Task: estimate the r²SCAN+rVV10 result for Nb2W2S5Se3 (Cm).
Answer: electronic density of states near the Fermi level (within about 0.4 eV) 0.362 states/eV per atom

Q: What does PBEsol give for the point defect Pb<sub>Ru</sub> in CsCl-type RuSi (Pm-3m, no. 221) (substituted fraction x = 1/16)?
A: The electronic density of states near the Fermi level (within about 0.4 eV) is 0.331 states/eV per atom.

Q: What does PET-OMat-S (machine-learned potential) give for W2Pd (P4/nmm)?
A: The average volume per atom is 16 Å^3/atom.

Task: estimate the PET-MAD-S 1.6 (machine-learned potential) result for a (0 0 1) slab of BiLi<sub>9</sub>Sb<sub>2</sub> (Immm, no. 71) (film 20.8 angstroms in thickness).
Answer: surface formation energy 0.6 J/m^2

Q: What does HSE06 give for ordered Ta<sub>0.25</sub>Nb<sub>1.75</sub>O<sub>3</sub> (R3, no. 146)?
A: The ρ is 6.295 g cm⁻³, the mean nearest-neighbour (NN) spacing is 2.013 Å, the lattice parameter a is 8.039 Å, the length of lattice vector c is 14.47 Å, the average distance from Nb to its 5 nearest neighbors is 2.127 Å and the average distance from Ta to its 5 nearest neighbors is 1.983 Å.

Task: estimate the HSE06 result for Ta6NbCo6 (R-3m).
Answer: calculated energy gap 0.0 eV

Q: What does PBEsol give for the neutral point defect Zr<sub>Co</sub> (site 4 of 4) in Co<sub>8</sub>NbZr<sub>3</sub> (Cm, no. 8) (36-atom supercell, elemental reference states)?
A: The formation energy E<sub>f</sub> is 1.2 eV.

Q: What does rVV10 give for the point defect In<sub>Mo</sub> in MoS<sub>2</sub>Te<sub>2</sub>Zr (P3m1, no. 156) (substituted fraction x = 1/4)?
A: The electronic density of states near the Fermi level (within about 0.4 eV) is 0.605 states/eV per atom.

Q: What does HSE06 give for the (100) surface of NaCoF3 (Pnma) (11.2 Å film) (remark: not the ground state)?
A: The electron affinity χ is 2.1 eV.

Task: estimate the HSE06 result for a (11-20) slab of LiSe<sub>2</sub>V (R3m, no. 160) (film 6.7 angstroms in thickness).
Answer: calculated energy gap 1.1 eV

Task: estimate the WC result for a (11-20) slab of NiAs-type AlP (P6<sub>3</sub>/mmc, no. 194) (film 10.7 angstroms in thickness).
Answer: electronic density of states near the Fermi level (within about 0.4 eV) 0.214 states/eV per atom

Task: estimate the LDA result for IrPtSi (F-43m, no. 216) (remark: doubtful: it includes the strain energy of another functional's geometry).
Answer: formation energy -0.7 eV per atom

Task: estimate the WC result for a (1 1 0) slab of CN<sub>2</sub>NbTi<sub>2</sub> (I4mm, no. 107) (film 8.6 angstroms in thickness) (remark: doubtful: it includes the strain energy of another functional's geometry).
Answer: surface formation energy 1.7 J/m^2

Task: estimate the PBEsol result for a (1 1 0) slab of Hf<sub>2</sub>RuZn (P4/mmm, no. 123) (film 6.8 angstroms in thickness) (remark: doubtful).
Answer: electronic density of states near the Fermi level (within about 0.2 eV) 0.720 states/eV per atom

Q: What does r²SCAN give for LaNbO<sub>4</sub> (P2<sub>1</sub>, no. 4)?
A: The calculated largest E<sub>g</sub> near the Fermi energy is 3.429 eV and the calculated energy gap between occupied and unoccupied states is 3.429 eV.
In the lab, LaNbO4 (C2/c) shows an optical gap of 4.35 eV (from a fit that allows for excitons, at an unstated temperature, by diffuse reflectance, on a powder).

Q: What does HSE06 give for P substituting for N (next to 2 In and 4 Sc) in Sc2InGaN4 (Pmmm) (1 in 16)?
A: The calculated largest E<sub>g</sub> near the Fermi energy is 0.798 eV and the calculated energy gap between occupied and unoccupied states is 0.798 eV.

Task: estimate the HSE06 result for ordered Sn<sub>0.125</sub>Si<sub>0.875</sub> (P2/m, no. 10).
Answer: calculated largest E<sub>g</sub> near the Fermi energy 0.840 eV and calculated energy gap between occupied and unoccupied states 0.840 eV

Q: What does rev-vdW-DF2 give for a (1 1 0) slab of GaIrRhZn (F-43m, no. 216) (film 8.5 angstroms in thickness)?
A: The calculated energy gap is 0.0 eV.

Task: estimate the PET-OMAD-S (machine-learned potential) result for AgScSrTe<sub>3</sub> (Cmcm, no. 63).
Answer: formation energy -1.1 eV per atom

Task: estimate the HISS+SOC result for a (1 0 0) slab of Ag<sub>3</sub>Cl<sub>4</sub>Li (I-42m, no. 121) (film 11.6 angstroms in thickness).
Answer: calculated energy gap 4.0 eV

Task: estimate the HSE06 result for a (10-10) slab of CoNi<sub>3</sub> (R-3m, no. 166) (film 5.6 angstroms in thickness) (remark: doubtful: the cells may be in different spin or electronic states, so their differences needn't come from the stated change).
Answer: electron work function 4.1 eV

Task: estimate the MACE-MPA-0 (machine-learned potential) result for the point defect P<sub>N</sub> (site 2 of 3) in Ba<sub>2</sub>N<sub>3</sub>V (Cmce, no. 64) (substituted fraction x = 1/12).
Answer: substitution energy 0.8 eV

Q: What does PBEsol give for LaPdSn<sub>2</sub> (Cmcm, no. 63)?
A: The calculated energy gap is 0.0 eV.

Q: What does PBEsol+DMFT give for the neutral point defect Vac<sub>Ir</sub> (site 2 of 2) in Ir<sub>3</sub>Mn (I4/mmm, no. 139) (cell size N<sub>atoms</sub> = 32)?
A: The largest local d moment surviving at long times in the paramagnet is 2.989 Bohr magnetons and the largest instantaneous d-electron local moment is 3.320 Bohr magnetons.

Task: estimate the LDA result for EuMg<sub>2</sub>Sb<sub>2</sub> (P-3m1, no. 164).
Answer: electronic density of states near the Fermi level (within about 0.4 eV) 1.377 states/eV per atom, spin polarization near E<sub>F</sub> 96.47 % and maximum local spin moment 6.793 Bohr magnetons

Task: estimate the PBEsol result for the neutral point defect Vac<sub>S</sub> (next to 2 O) in K<sub>2</sub>O<sub>5</sub>S<sub>2</sub> (P2<sub>1</sub>/m, no. 11) (36-atom supercell, elemental reference states).
Answer: formation energy E<sub>f</sub> 3.2 eV

Q: What does optB86b-vdW give for Br<sub>2</sub>Cl<sub>2</sub>Mo (C2/m, no. 12)?
A: The net magnetic moment μ is 0.2 μB per atom.

Task: estimate the AM05 result for a (10-10) slab of CaGeSr (P-62m, no. 189) (film 20.8 angstroms in thickness).
Answer: electron work function 0.8 eV

Task: estimate the HSE06 result for ordered Ga<sub>0.25</sub>Al<sub>0.75</sub>As<sub>0.75</sub>Sb<sub>0.25</sub> (P3m1, no. 156).
Answer: calculated E<sub>g</sub> (direct) 0.886 eV

Task: estimate the r²SCAN result for the point defect Li<sub>Na</sub> in Ba<sub>2</sub>Na<sub>2</sub>O<sub>2</sub>S<sub>4</sub>U (P-1, no. 2) (substituted fraction x = 1/8).
Answer: lattice parameter a 6.416 Å, unit-cell parameter b 6.682 Å, length of lattice vector c 6.765 Å, ⟨d<sub>NN</sub>⟩ at the dopant site 2.154 Å and change in cell volume per atom -0.678 %

Q: What does LDA give for the (001) surface of CeO (Fm-3m) (14.8 Å film)?
A: The electronic density of states near the Fermi level (within about 0.2 eV) is 2.364 states/eV per atom.

Task: estimate the r²SCAN result for a neutral O vacancy (next to 1 Cu and 1 Fe) in BaLa4FeCu4O13 (P4/m) (46-atom cell, from the pure elements).
Answer: formation energy E<sub>f</sub> 2.9 eV